DFT results

* monoclinic W₃MoSe₆Te₂ (space group Pm): PBEsol (remark: doubtful: it includes the strain energy of another functional's geometry) formation energy -0.5 eV/atom
* tetragonal InGaN₂ (space group P4̄m2), +3% uniaxial strain along [110]: PBEsol volume 13 Å³/atom
* K2TaNbS6 (space group R3m), at 4 GPa: PBE volume 22 Å³/atom
* TaNb5N6 (space group P-62m), -1.6% biaxial strain in the (0001) plane: PBEsol lattice constant a 5.036 Å, lattice constant c 5.564 Å, density 9.912 g/cm³, mean distance to the nearest neighbour 2.174 Å, shortest distance from Ta to its first shell of neighbours 2.169 Å, longest distance from Ta to its first shell of neighbours 2.169 Å
* monoclinic Ti₃VSi₄ (space group Pm): PET-OMAD-S (machine-learned potential) shear modulus (Hill average) 99.62 GPa, Young's modulus (Hill average) 245.4 GPa, Poisson's ratio (Hill average) 0.232, longitudinal speed of sound in a polycrystal 7.935 km/s, transverse speed of sound in a polycrystal 4.689 km/s, elastic Debye temperature 640.8 K
* rhombohedral Y₃GaO₆ (space group R3): MACE-MPA-0+D3(BJ) (machine-learned potential) elastic constant C44 58.31 GPa, Poisson's ratio (Hill average) 0.329, longitudinal speed of sound in a polycrystal 6.431 km/s, transverse speed of sound in a polycrystal 3.247 km/s, elastic Debye temperature 457.4 K
* tetragonal ScZn₄ (space group I4/mmm): PET-MAD-S 1.6 (machine-learned potential) volume 16 Å³/atom
* tetragonal RbNaHI (space group P4mm), +2% uniaxial strain along [001]: PBE+D3(BJ) energy relative to the unstrained cell 0.868 meV/atom, uniaxial stress, positive in tension 0.523 GPa
* orthorhombic Ba₂ScTaO₆ (space group Pmm2): PBEsol volume 14 Å³/atom
* Sn2S3Se (space group Cm), -1.5% biaxial strain in the (100) plane: PBE+D3(BJ) lattice constant a 13.48 Å, lattice constant b 3.660 Å, lattice constant c 6.326 Å, density 4.969 g/cm³, mean distance to the nearest neighbour 2.592 Å, shortest distance from Se to its first shell of neighbours 2.680 Å
* orthorhombic GeSi₅ (space group Imm2), +3% uniaxial strain along [001], other dimensions held: HSE06@PBE calculated smallest direct gap 1.740 eV
* cubic selenium (Se) (space group Pm3̄m): PBE+D3(BJ) volume 22 Å³/atom [lab value: Se (P21/c): volume 29.81 Å³/atom (299 K, diffraction)]
* rhombohedral silver metaphosphate (AgPO₃) (space group R3m): GW (G0W0@PBEsol) calculated band gap 3.2 eV
* trigonal Ge₂Ga₂Te₅ (space group P3̄m1): LDA formation energy -0.1 eV/atom
* cubic PbTiO3 (space group Pm-3m): PBE Poisson's ratio (Hill average) 0.276, longitudinal speed of sound in a polycrystal 6.043 km/s, transverse speed of sound in a polycrystal 3.359 km/s, elastic Debye temperature 480.2 K [lab value: PbTiO3 (tetragonal perovskite, P4mm): Poisson's ratio 0.2; PbTiO3 (P4mm): Debye temperature 337 K (polycrystal, calorimetric, specific heat)]
* orthorhombic TiHf₂NbO₈ (space group Cmm2), +4.5% shear strain between [001] and [100]: LDA magnetic moment 0.1 μB/atom